Crystal	Space group	lab value	Method	Cell volume per atom [Å^3/atom]
beta-Mg2P2O7	C2/m	volume = 10.69 Å³/atom (diffraction)	SevenNet-0+D3(BJ) (machine-learned potential)	10.7
Ag5RhCo6Al4	Fmm2	-	PBEsol	13.4